When S2 Sb1 (C2/m) (under biaxial strain of +3% in the (001) plane) is calculated with r2SCAN+D3(BJ), the lattice parameter a is 15.73 Å, the lattice constant b is 4.019 Å, the unit-cell parameter c is 11.46 Å, the D_calc is 4.227 g/cm³, the average nearest-neighbour interatomic distance is 2.333 Å and the shortest S nearest-neighbour distance is 2.061 Å.
We ran r2SCAN+D3(BJ) on CF4 (C2/c) (at 4 GPa) and found that its largest F–ligand distance in the first coordination shell is 1.321 Å and its volume strain εV is -20.24 %.
When NiRh7Pd2 (C2) (-0.8% biaxial strain in the (001) plane) is calculated with r2SCAN meta-GGA, the computed bandgap is 0.00 eV.
We ran HSE06 hybrid DFT on Fe1 Mn5 Pt6 (C2/m) (with the lattice vectors of Ni₆Mn₅Fe) (remark: doubtful: it relaxed to a cell whose proportions differ from the given one's by over 8%) and found that its magnetization M is 2.17 μB/atom.
We ran DFT (PBEsol) on Cr1 Ni3 S2 Se2 (Cmm2) and found that its lowest zone-center optical phonon frequency (negative if imaginary) is 82.13 cm⁻¹.
We ran DFT (PBEsol) on Al2 Co1 Pt1 (P2₁) (-1.5% [100] uniaxial strain) and found that its largest Co–ligand distance in the first coordination shell is 2.938 Å and its mean strain normal to the load axis is 0.463 %.
When C₇H₆N₄Te (P1̄) is calculated with r2SCAN+D3(BJ), the computed bandgap is 1.70 eV.
When Nb2 Pt1 Zr1 (Ama2) is calculated with r2SCAN meta-GGA, the electronic density of states near the Fermi level (within about 0.2 eV) is 0.607 states/eV per atom.
We ran HSE06 hybrid DFT on C (C2/m) (+1% [100] uniaxial strain) and found that its computed bandgap is 4.90 eV. When unstrained C (phase not stated) is measured, the band gap is 5.47 eV (300 K).
We ran AM05 on F6 Li1 Pt1 Rb1 (P3̄1m) and found that its computed bandgap is 0.00 eV.
When C₄H₁₂Br₄FeAs (F4̄3m) (under 3 GPa pressure) is calculated with DFT-LDA, the largest on-site spin moment is 3.509 Bohr magnetons and the orientationally averaged effective hole mass (harmonic average) is 0.847 m_0.
When SrZrO3 (Cmcm) (at 5 GPa) is calculated with r2SCAN meta-GGA, the average volume per atom is 13.6 Å³/atom. Experiment gives SrZrO3 (Pnma) at ambient pressure a volume of 13.79 Å³/atom (diffraction).
When Cr1 Fe1 H1 (Pmma) is calculated with LAK, the electronic density of states near the Fermi level (within about 0.2 eV) is 0.708 states/eV per atom.
When Ti2Ag3 (P4/nmm) is calculated with revTPSS, the electronic density of states near the Fermi level (within about 0.2 eV) is 0.501 states/eV per atom, the spin polarisation in the vicinity of the Fermi level is 7.37 % and the largest on-site spin moment is 0.523 Bohr magnetons.
We ran DFT (PBEsol) on Se2 Sn3 Te4 Zn3 (C2/m) and found that its ⟨dNN⟩ (Zn site, 6-fold coordination) is 2.817 Å.
When In1 La2 N1 Sc1 (P4/mmm) is calculated with PET-OMat-S (machine-learned potential), the shear modulus (VRH average) is 40.48 GPa, the Young's modulus (Voigt–Reuss–Hill average) is 102.5 GPa, the elastic tensor component C11 is 137.7 GPa, the elastic tensor component C12 is 24.82 GPa, the elastic tensor component C13 is 54.14 GPa and the elastic tensor component C33 is 115.0 GPa.